- hexagonal ReB2 in P63/mmc: rVV10 bulk modulus 329 GPa [observed: bulk modulus 360 GPa (hexagonal ReB2, synchrotron powder XRD in diamond anvil cell)]
- alpha-ZrW₂O₈: B3LYP lattice constant a 9.267 Å [observed: a = 9.159 Å (cubic)]
- potassium copper thorium sulfide (K₃Cu₃Th₂S₇) in #63: SCAN volume 23 Å³ per atom [observed: K3Cu3Th2S7 (Pbcn): volume 23.32 Å³/atom (273 K, diffraction)]
- gallium chloride (GaCl₃) in #12: BEEF-vdW volume 33 Å³ per atom [observed: volume 29.31 Å³/atom (diffraction)]
- cotunnite-type SnCl₂ in #62: HSEsol formation energy -1.0 eV per atom [observed: formation enthalpy -325.1 kJ/mol (298 K, tabulated standard enthalpy of formation)]
- In₄(P₂S₆)₃ in #14: PBE+D3 formation energy -0.4 eV per atom
- gallium nitride (GaN): revTPSS formation energy -0.5 eV per atom [observed: formation enthalpy -160 kJ/mol (298 K, thermochemical tables)]
- MgZn2-type HfAl₂: optB88-vdW volume 17 Å³ per atom
- epsilon-FeSi in P213: optB88-vdW isotropic shear modulus 134 GPa, isotropic Young's modulus 330 GPa, isotropic Poisson's ratio 0.234, elastic constant C11 357 GPa, elastic constant C12 132 GPa, elastic constant C13 132 GPa [observed: shear modulus 116.5 GPa (ultrasonic interferometry with synchrotron X-rays), Young's modulus 310 GPa, C11 316.7 GPa (single crystal, 300 K), C12 112.9 GPa (single crystal, 292.8 K, ultrasonic pulse-echo)]
- hcp Ru in P63/mmc: vdW-DF2 isotropic shear modulus 154 GPa, isotropic Young's modulus 383 GPa, isotropic Poisson's ratio 0.242, elastic constant C11 448 GPa, elastic constant C12 143 GPa, elastic constant C13 136 GPa [observed: shear modulus 172 GPa, Young's modulus 414 GPa (static), Poisson's ratio 0.25 (hcp), C11 563 GPa (hexagonal, single crystal, 298 K), C12 187.4 GPa (hexagonal, single crystal, 293 K, ultrasonic), C13 167.9 GPa (hcp, single crystal, 173 K)]
- NaH₃Se₂O₆ in #14: r²SCAN cohesive energy 3.59 eV per atom
- xenotime TmPO₄: vdW-DF-cx formation energy -3.2 eV per atom [observed: formation enthalpy -1965 kJ/mol (powder, 298.15 K, oxide-melt solution calorimetry)]